Simulation summary

We ran HISS on MgCdSeS (P1, triclinic) and found that its computed direct gap Eg,dir is 2.905 eV.
When BeZn4Se5 (I-4) is calculated with HSE06, the computed direct gap Eg,dir is 2.887 eV.
We ran LDA on InAl2N3 (P-3m1, trigonal) (-0.8% uniaxial strain along [11-20]) and found that its computed direct gap Eg,dir is 3.025 eV.
We ran HSE06 on LiAgGa2Se4 (I-42m, tetragonal) (on the lattice of LiAgGa2S4) and found that its computed direct gap Eg,dir is 2.283 eV. Measurements on unstrained Li0.5Ag0.5GaSe2 (alloy, I-42d) find a band gap of 2.2 eV.
We ran HSE06 on CsNa2Bi (R-3m, rhombohedral) and found that its computed direct gap Eg,dir is 0.332 eV.
We ran r2SCAN+SOC on Mg2Zn2S3Te (P3m1) (on the lattice of Cd2Zn2S3Te) and found that its computed direct gap Eg,dir is 0.302 eV.
When CsAgCl2 (P4/nmm) is calculated with HSE06@PBE, the computed direct gap Eg,dir is 4.027 eV.
When GaAl3AsSb3 (R3m) (+3% uniaxial strain along [1-100], other dimensions held) is calculated with r2SCAN+D4+SOC, the computed direct gap Eg,dir is 0.243 eV.
We ran HSE06 on Hg2CuSbS4 (I-42m, tetragonal) and found that its computed direct gap Eg,dir is 1.519 eV and its hole effective mass mh* harmonically averaged over directions is 0.773 m0.
We ran HSE06 on TaRhSn (F-43m, cubic) (+1.5% biaxial strain in the (001) plane) and found that its computed direct gap Eg,dir is 1.894 eV.
We ran B1WC on wurtzite CdSe (P63mc) (+2% biaxial strain in the (10-10) plane) and found that its computed direct gap Eg,dir is 1.300 eV. Experiment gives unstrained CdSe (hexagonal, P63mc) a band gap of 1.8 eV.
When ordered Ge0.125Si0.875 (P-4m2, tetragonal) (-4.5% uniaxial strain along [001], other dimensions held) is calculated with HSEsol, the computed direct gap Eg,dir is 0.609 eV.
We ran DSH on BeHgZnS3 (Imm2) and found that its computed direct gap Eg,dir is 2.839 eV.
When Hf2CN4 (P-3m1, trigonal) (+2% uniaxial strain along [0001]) is calculated with LDA, the computed direct gap Eg,dir is 2.787 eV.
When SrBi2O4 (R-3m, rhombohedral) (+3% uniaxial strain along [11-20]) is calculated with evGW0@r2SCAN, the computed direct gap Eg,dir is 3.707 eV.
When Ba2MgS3 (P-3m1, trigonal) (on the lattice of Sr2MgS3) is calculated with mBEEF, the computed direct gap Eg,dir is 2.871 eV.
We ran HISS on Tl3VSe4 (I-43m, cubic) (+1.5% biaxial strain in the (111) plane) and found that its computed direct gap Eg,dir is 2.598 eV.
When AgPbIrH6 (P3m1, trigonal) is calculated with DD-r2SCANH, the computed direct gap Eg,dir is 3.500 eV.
We ran optB86b-vdW on LuHAt2 (P63/mmc, hexagonal) and found that its computed direct gap Eg,dir is 2.712 eV.
We ran HSE06 on RbAgPbF6 (P312, trigonal) (on the lattice of CsAgPbF6) and found that its computed direct gap Eg,dir is 3.484 eV.
When Mg2Al2Se3Te2 (P-3m1, trigonal) is calculated with B1WC, the computed direct gap Eg,dir is 2.983 eV.
We ran r2SCAN on BaB2PbO6 (R-3, rhombohedral) (+3% biaxial strain in the (10-10) plane, other dimensions held) and found that its computed direct gap Eg,dir is 2.612 eV.
When Mg4HgO5 (I4/m) is calculated with DD-RSH-CAM, the computed direct gap Eg,dir is 4.517 eV.
When MgIn2SnAs4 (I-42m, tetragonal) (at 2 GPa) is calculated with HSE06, the computed direct gap Eg,dir is 1.032 eV.